Computed values

[LDA] SrHfAu2 [P4/mmm]: lowest q = 0 optical phonon frequency ν_opt (minus sign if imaginary) = 76.71 cm^-1
[HSE06] Mo2TiSi3 [Amm2], under uniaxial strain of +1.5% in the [010] direction: lowest q = 0 optical phonon frequency ν_opt (minus sign if imaginary) = 121.0 cm^-1
[HSE06] CaAg2Se2 [P-3m1]: lowest q = 0 optical phonon frequency ν_opt (minus sign if imaginary) = 64.05 cm^-1
[HSE06] Ti3Zn2In [Cmmm]: lowest q = 0 optical phonon frequency ν_opt (minus sign if imaginary) = 139.1 cm^-1
[r²SCAN] ilmenite-type magnesium metagermanate [R-3], under uniaxial strain of -3% in the [0001] direction: lowest q = 0 optical phonon frequency ν_opt (minus sign if imaginary) = 210.7 cm^-1, mean clamped-ion dielectric constant = 3.395, orientationally averaged refractive index in the long-wavelength limit = 1.843, Δn (ne − no) = -0.098; vs experiment: unstrained MgGeO3 (phase not stated): refractive index 1.759 (at 589 nm, greatest principal value)
[PBEsol] LiBaBi [P4/nmm]: lowest q = 0 optical phonon frequency ν_opt (minus sign if imaginary) = 52.61 cm^-1, mean κ_lat (T = 300 K) = 2.588 W/(m·K), phonon thermal conductivity κph in the plane normal to c at 300 K = 3.031 W/(m·K), lattice thermal conductivity in the c direction at 300 K = 1.703 W/(m·K), average lattice thermal conductivity of the isotopically pure crystal at 300 K = 2.615 W/(m·K)
[r²SCAN] potassium sodium niobate [Pm], -2.25% (001) biaxial strain: lowest q = 0 optical phonon frequency ν_opt (minus sign if imaginary) = 96.70 cm^-1, mean clamped-ion dielectric constant = 4.684, orientationally averaged refractive index in the long-wavelength limit = 2.164; vs experiment: Na0.5K0.5NbO3 (alloy, Amm2): refractive index 2.23 (film, at 670 nm, along c, 298 K, approximate value, waveguide refractometry); unstrained KNaNb2O6 (alloy, Amm2): electronic permittivity 4.8 (99% dense, 295 K, oscillator fit to infrared reflectivity and THz spectra)
[PBEsol] MgHgSe2 [I-42d], -1% uniaxial strain along [001]: lowest q = 0 optical phonon frequency ν_opt (minus sign if imaginary) = 28.01 cm^-1
[r²SCAN] WMnNiAl [F-43m], +4.5% shear strain between [001] and [110]: lowest q = 0 optical phonon frequency ν_opt (minus sign if imaginary) = 174.1 cm^-1
[BEEF-vdW] TiSnO4 [I41/amd], at the lattice parameters of HfSnO4: lowest q = 0 optical phonon frequency ν_opt (minus sign if imaginary) = -125.5 cm^-1
[PET-OMAD-S (machine-learned potential)] CaHg2Cd2S5 [Imm2]: lowest q = 0 optical phonon frequency ν_opt (minus sign if imaginary) = 17.20 cm^-1
[LDA] Pb2SnSTeSe [Imm2]: lowest q = 0 optical phonon frequency ν_opt (minus sign if imaginary) = -50.99 cm^-1